Q: What does GGA-PBEsol give for layered hexagonal scandium(III) nitride?
A: The average volume per atom is 13.1 Å³ per atom.
In the lab, ScN (Fm-3m) shows a volume of 10.94 Å³/atom (diffraction).

Task: estimate the PET-OMat-S+D3(BJ) (machine-learned potential) result for HfSSe in R3m (+1.2% uniaxial strain along [1-100]).
Answer: strain-induced change in total energy 0.945 meV/atom and σ_uniaxial (tensile > 0) 1.215 GPa

Task: estimate the MACE-MPA-0+D3(BJ) (machine-learned potential) result for MgGeN2 in P3m1.
Answer: Hill-averaged shear modulus G_H 67.04 GPa, Young's modulus (Voigt–Reuss–Hill average) 172.7 GPa, C11 233.1 GPa, C12 89.80 GPa, C13 74.46 GPa and C33 281.9 GPa

Task: estimate the r²SCAN+D3(BJ) result for gallium mononitride.
Answer: average volume per atom 11.6 Å³ per atom
Experiment gives it a volume of 11.52 Å³/atom (diffraction).